Computed values

RbNiRhBr6 in P312; hybrid DFT (HSE06); calculated smallest valence-to-conduction band separation at the same k-point 3.09 eV
Br6CsLiTc in P312, No. 149; hybrid DFT (HSE06); calculated smallest valence-to-conduction band separation at the same k-point 2.90 eV
As2C4F16N2S6 in P-1, No. 2; r2SCAN+rVV10; calculated smallest valence-to-conduction band separation at the same k-point 0.93 eV
CaCuS2ScTe in Cmcm, No. 63; hybrid DFT (HSE06); calculated smallest valence-to-conduction band separation at the same k-point 0.84 eV; calculated band gap in the presence of spin-orbit coupling 0.78 eV; calculated min. direct gap (incl. SOC) 0.78 eV
Li2Rb2S4Th in C2/m, No. 12; hybrid DFT (HSE06); calculated smallest valence-to-conduction band separation at the same k-point 3.48 eV; calculated band gap in the presence of spin-orbit coupling 3.43 eV; calculated min. direct gap (incl. SOC) 3.48 eV
C18H15ClN4O2 in P-1, No. 2; hybrid DFT (HSE06); calculated smallest valence-to-conduction band separation at the same k-point 2.17 eV; calculated band gap in the presence of spin-orbit coupling 2.17 eV
Cr3InMn2Se8 in R-3m, No. 166; hybrid DFT (HSE06); calculated smallest valence-to-conduction band separation at the same k-point 1.49 eV
LiMgRbS2 in I-4m2, No. 119; DFT (r2SCAN); calculated smallest valence-to-conduction band separation at the same k-point 4.04 eV
Ag2As2O7 in C2/c; hybrid DFT (HSE06); calculated smallest valence-to-conduction band separation at the same k-point 2.21 eV
ThNCl in P4/nmm; hybrid DFT (HSE06); calculated smallest valence-to-conduction band separation at the same k-point 4.00 eV; calculated band gap in the presence of spin-orbit coupling 3.62 eV; calculated min. direct gap (incl. SOC) 3.92 eV; vs experiment: band gap = 3.79 eV (UV-vis diffuse reflectance)
BrCrS in Pmmn, No. 59; hybrid DFT (HSE06); calculated smallest valence-to-conduction band separation at the same k-point 1.78 eV; vs experiment: band gap = 1.5 eV (FeOCl type, electronic gap, approximate)
CaCu2O6Sr3 in Cm, No. 8; r2SCAN+U; calculated smallest valence-to-conduction band separation at the same k-point 1.70 eV
InHfF5 in Immm; hybrid DFT (HSE06); calculated smallest valence-to-conduction band separation at the same k-point 5.41 eV; calculated band gap in the presence of spin-orbit coupling 5.11 eV; calculated min. direct gap (incl. SOC) 5.38 eV
BiHgITe in P3m1, No. 156; hybrid DFT (HSE06); calculated smallest valence-to-conduction band separation at the same k-point 1.58 eV; calculated band gap in the presence of spin-orbit coupling 0.42 eV; calculated min. direct gap (incl. SOC) 0.42 eV
AgNaPuS3 in P2_1/m, No. 11; hybrid DFT (HSE06); calculated smallest valence-to-conduction band separation at the same k-point 1.24 eV
Br12Ca7S in R-3, No. 148; hybrid DFT (HSE06); calculated smallest valence-to-conduction band separation at the same k-point 5.61 eV; calculated band gap in the presence of spin-orbit coupling 5.33 eV; calculated min. direct gap (incl. SOC) 5.55 eV